Simulation summary

Task: estimate the r2SCAN+rVV10 result for orthorhombic Ho$_{2}$TeSe$_{2}$ [Fddd].
Answer: volume 30.0 Å³ per atom

Task: estimate the r2SCAN+rVV10 result for cubic BiPdTe [P2$_{1}$3].
Answer: volume 24.9 Å³ per atom

Task: estimate the r2SCAN meta-GGA result for monoclinic Ag$_{8}$CdAl$_{2}$ [C2/m].
Answer: volume 17.1 Å³ per atom

Q: What does r2SCAN+rVV10 give for monoclinic Sc$_{4}$SeS$_{4}$ [Cm]?
A: The volume is 19.7 Å³ per atom.

Q: What does r2SCAN meta-GGA give for triclinic Sr$_{7}$ZnAl$_{16}$Si$_{16}$O$_{64}$ [P1]?
A: The volume is 13.6 Å³ per atom.

Q: What does r2SCAN meta-GGA give for cubic CoNi$_{3}$Si$_{8}$ [Pm$\bar{3}$m]?
A: The volume is 12.8 Å³ per atom.

Task: estimate the HSE06 hybrid DFT result for monoclinic ordered In$_{0.75}$Ga$_{0.25}$N [Cm].
Answer: volume 14.4 Å³ per atom

Q: What does r2SCANh give for orthorhombic KCu$_{2}$VSe$_{4}$ [Ama2]?
A: The volume is 24.9 Å³ per atom.
In the lab, KCu2VSe4 (Ama2) shows a volume of 24.37 Å³/atom (293 K, diffraction).

Task: estimate the r2SCAN meta-GGA result for cubic Ru$_{16}$AgSi$_{15}$ [Fm$\bar{3}$m].
Answer: volume 12.5 Å³ per atom

Q: What does r2SCAN meta-GGA give for cubic MoGe$_{63}$ [P$\bar{4}$3m]?
A: The volume is 22.9 Å³ per atom.

Task: estimate the r2SCAN+rVV10 result for monoclinic Al$_{2}$GeI$_{8}$ [C2/m].
Answer: volume 40.0 Å³ per atom

Task: estimate the r2SCAN+rVV10 result for monoclinic Ba$_{3}$CuAg [C2/m].
Answer: volume 41.1 Å³ per atom

Task: estimate the r2SCAN meta-GGA result for cubic RuPt$_{15}$Si$_{8}$ [F$\bar{4}$3m].
Answer: volume 15.3 Å³ per atom

Task: estimate the r2SCANh result for monoclinic Zn$_{16}$Ti$_{7}$SiO$_{32}$ [C2].
Answer: volume 10.6 Å³ per atom

Task: estimate the GGA-PBEsol result for tetragonal Rh$_{2}$WO$_{6}$ [P4$_{2}$/mnm].
Answer: volume 10.6 Å³ per atom

Task: estimate the r2SCAN meta-GGA result for monoclinic NaCaFeReO$_{6}$ [P2$_{1}$].
Answer: volume 11.2 Å³ per atom

Task: estimate the r2SCAN meta-GGA result for monoclinic Mg$_{31}$NbC$_{48}$ [Cm].
Answer: volume 10.8 Å³ per atom

Task: estimate the r2SCAN meta-GGA result for ScIn [I41/amd].
Answer: volume 23.0 Å³ per atom

Task: estimate the HSE06 hybrid DFT result for monoclinic ZnBeSi$_{2}$N$_{4}$ [P2$_{1}$].
Answer: volume 9.3 Å³ per atom

Q: What does r2SCAN+U give for monoclinic Li$_{2}$Ni$_{3}$Si$_{3}$O$_{10}$ [C2/c]?
A: The volume is 10.2 Å³ per atom.

Q: What does r2SCAN+rVV10 give for orthorhombic La$_{5}$TcSn$_{2}$ [Ibam] (without spin polarization)?
A: The volume is 31.0 Å³ per atom.

Task: estimate the r2SCAN meta-GGA result for hexagonal ordered In$_{0.5}$Ga$_{0.5}$Te$_{0.5}$Se$_{0.5}$ [P$\bar{6}$m2].
Answer: volume 31.3 Å³ per atom

Q: What does r2SCAN0 give for Ba24Sr11LuO36 [Pmmm] (no spin)?
A: The volume is 19.4 Å³ per atom.

Task: estimate the r2SCAN+rVV10 result for orthorhombic MgCd$_{2}$Se$_{3}$ [Imm2].
Answer: volume 27.5 Å³ per atom

Q: What does r2SCAN meta-GGA give for InAl2N3 [Cmc21]?
A: The volume is 11.9 Å³ per atom.

Q: What does r2SCAN+rVV10 give for tetragonal CuGaGeS$_{4}$ [I$\bar{4}$]?
A: The volume is 20.1 Å³ per atom.

Q: What does HSE06 hybrid DFT give for β-bismuth orthoniobate?
A: The volume is 13.8 Å³ per atom.
When BiNbO4 (P-1) is measured, the volume is 13.55 Å³/atom (diffraction).

Q: What does r2SCAN+rVV10 give for monoclinic NiIrSb$_{6}$ [C2/m]?
A: The volume is 24.6 Å³ per atom.

Task: estimate the r2SCAN+rVV10 result for monoclinic CsAlSe$_{2}$ [C2/c].
Answer: volume 33.3 Å³ per atom

Task: estimate the r2SCANh result for tetragonal Mg$_{15}$CrS$_{16}$ [I4/mmm].
Answer: volume 17.6 Å³ per atom

Q: What does r2SCAN+rVV10 give for orthorhombic ScFeSi [Pnma] (without spin polarization)?
A: The volume is 14.4 Å³ per atom.

Q: What does r2SCAN meta-GGA give for TaMoTe4 [Pmn21]?
A: The volume is 27.0 Å³ per atom.